We ran DD-RSH-CAM on cubic PbMgF6 (No. 225) and found that its theoretical smallest direct gap is 9.735 eV.
We ran SCAN on Mg6SnS8 (Fm-3m) and found that its theoretical smallest direct gap is 1.837 eV.
In experiments on Al0.5In0.5N (alloy, wurtzite, P63mc), the optical gap is 2.56 eV (film, sputtered on sapphire, degenerate n-type 10^20-10^21 cm-3, Burstein-Moss shifted). When trigonal AlInN2 (No. 156) (biaxially strained by +1% in the (11-20) plane, cell otherwise fixed) is calculated with GW (G₀W₀@r2SCAN), the theoretical smallest direct gap is 2.010 eV.
We ran PBEsol on rhombohedral NaScSSe (No. 160) (keeping the ScAgSSe lattice) and found that its theoretical smallest direct gap is 2.159 eV.
When tetragonal Cd2InTlF4Cl2 (No. 107) (under 2 GPa) is calculated with GW (G₀W₀@HSE06), the theoretical smallest direct gap is 4.816 eV.
In experiments on unstrained MgO (cubic, Fm-3m), the band gap is 7.5 eV. We ran GLLB-SC on B1 magnesia (uniaxially strained by -0.8% along [110]) and found that its theoretical smallest direct gap is 8.340 eV.
In experiments on YVO4 (I41/amd), the band gap is 3.5 eV (host of activated phosphor). When YVO4 (P4/nbm) is calculated with TASK, the theoretical smallest direct gap is 2.971 eV.
We ran revM06 on trigonal lanthanum yttrium oxide (No. 164) (under 2.5 GPa) and found that its theoretical smallest direct gap is 7.290 eV.
When monoclinic Zn3HgSnS3Te2 (No. 8) is calculated with HSE06, the theoretical smallest direct gap is 1.818 eV.
We ran WC on tetragonal GaK2H5 (No. 123) (keeping the K2AlH5 lattice) and found that its theoretical smallest direct gap is 1.548 eV.
We ran PBEsol on tetragonal Al2AsSb (No. 115) (uniaxial strain ∥ [110]: -1.5%, transverse dimensions constant) and found that its theoretical smallest direct gap is 0.598 eV.
We ran GW (G₀W₀@HSE06) on monoclinic CaClI (No. 12) (uniaxially strained by +1.5% along [001]) (remark: doubtful: the step to a band edge, which was taken from another method's bands, may not hold here) and found that its theoretical smallest direct gap is 6.576 eV.
Experiment gives unstrained LiGaS2 (Pna21) a band gap of 4.15 eV. When tetragonal lithium gallium sulfide (No. 122) (keeping the LiInS2 lattice) is calculated with HSE06, the theoretical smallest direct gap is 3.585 eV.
We ran PBEsol on monoclinic SrBa3C8 (No. 5) (applied [100]–[010] shear of +1.8%) and found that its theoretical smallest direct gap is 2.156 eV.
When KLi2F3 (Immm) (-0.8% biaxial strain in the (010) plane) is calculated with HISS, the theoretical smallest direct gap is 10.74 eV, the strain energy is 0.396 meV per atom and the half-trace of the in-plane stress tensor (compression negative) is -0.716 GPa.
Experimentally, ZnSnP2 (I-42d) has a band gap of 1.64 eV (chalcopyrite, photoelectrochemical measurement). We ran M06-HF on chalcopyrite-type zinc tin phosphide and found that its theoretical smallest direct gap is 5.825 eV.
We ran DD-r2SCANH on monoclinic Ca2Cs4Te3S (No. 8) and found that its theoretical smallest direct gap is 4.217 eV.
When BP (F-43m) is measured, the smallest direct gap is 4.25 eV (film, photo- and electroreflectance). We ran PBEsol on wurtzite boron phosphide and found that its theoretical smallest direct gap is 2.690 eV.
When orthorhombic HgPbS2 (No. 31) (under 1 GPa) is calculated with LC-ωPBE, the theoretical smallest direct gap is 5.540 eV.
As measured, LiBr (Fm-3m) has a band gap of 7.6 eV. When LiBr (P42/mnm) is calculated with sX-LDA, the theoretical smallest direct gap is 5.561 eV.
We ran HSE06 on monoclinic potassium bisulfide (No. 11) and found that its theoretical smallest direct gap is 4.419 eV.
We ran revPBE0 on monoclinic H2CdO2 (+1% (001) biaxial strain) and found that its theoretical smallest direct gap is 4.394 eV.
In the lab, unstrained LaAlO3 (R-3c) shows a band gap of 5.6 eV (single crystal, optical measurement). We ran HISS on rhombohedral lanthanum aluminum oxide (No. 167) (uniaxial strain ∥ [0001]: +1.6%, transverse dimensions constant) and found that its theoretical smallest direct gap is 6.137 eV.
When tetragonal Ga2InP3 (No. 119) (biaxially strained by +2.4% in the (001) plane, cell otherwise fixed) is calculated with r²SCAN, the theoretical smallest direct gap is 1.334 eV.